DFT results

formula  symmetry  system  method  remark  result  experiment
Nb2Al3  P4/m  -  DFT (r2SCAN)  -  electrical resistivity at 300 K 28.0 micro-ohm cm  -
BiCdBaBr  R-3m  -  MS0  -  formation energy from the elements -1.21 eV per atom  -
hexagonal FeTe  -  -  r2SCAN-L  -  net magnetic moment μ 1.15 μ_B/atom  -
AuLaSe$_2$  C2/m  biaxially strained by -3% in the (001) plane  DFT (r2SCAN)  -  calculated E$_g$ (direct) 1.324 eV  -
Bi$_4$In$_4$CdS  R3m  -  PET-OMAD-S (machine-learned potential)  -  lowest zone-centre optic mode frequency (negative when imaginary) 17.12 cm^-1  -
MnLiCsTe$_2$  I-4m2  biaxially strained by -0.8% in the (001) plane  hybrid DFT (HSE06)  not the ground state  largest local magnetic moment (spin contribution) 4.643 Bohr magnetons; strain energy E$_s$ 0.574 meV per atom; average in-plane stress (tensile positive) -0.345 GPa  -
Zn$_2$CsRbAs$_2$  P-3m1  -  DFT (r2SCAN)  -  maximum zone-centre vibrational frequency of the computational cell 231.6 cm^-1  -
SiTe2  Fd-3m  -  DFT (r2SCAN)  doubtful  mean density of states in a window of roughly ±0.4 eV centred on E$_F$ 0.513 states/eV per atom  -
L-Mg$_2$NF  -  at 20 GPa  DFT (PBEsol)  -  V/N 9.4 A^3/atom  Mg2NF (I41/amd) at ambient pressure: volume 11.00 Å³/atom (diffraction)
Sr$_2$SiS$_4$  Ama2  -  hybrid DFT (HSE06)  -  formation energy from the elements -1.72 eV per atom  -
Ag$_3$AuSc$_2$  P4mm  -  DFT (r2SCAN)  -  mean density of states in a window of roughly ±0.2 eV centred on E$_F$ 0.367 states/eV per atom  -
FeEu$_2$H$_6$  Fm-3m  under biaxial strain of +1% in the (001) plane, other dimensions fixed  DFT (PBEsol)  -  mean nearest-neighbour distance 1.821 angstrom; minimum first-shell coordination distance d$_{min}$ of Fe 1.616 angstrom; longest Fe bond length in the first coordination shell 1.617 angstrom  -
YCoC  P42/mmc  -  MACE-MPA-0 (machine-learned potential)  -  V/N 15.2 A^3/atom  -
LiAu$_3$Y$_4$  P4/mmm  under biaxial strain of +2.4% in the (001) plane, other dimensions fixed  hybrid DFT (HSE06)  without LO-TO splitting  highest optical phonon frequency at Γ 308 cm^-1  -
Pb$_2$MgS$_2$Se  Immm  -  DFT (PBEsol)  -  V/N 23.9 A^3/atom  -
AlPt$_2$MgBa  I-4m2  -  hybrid DFT (HSE06)  -  bulk elastic modulus 74 GPa  -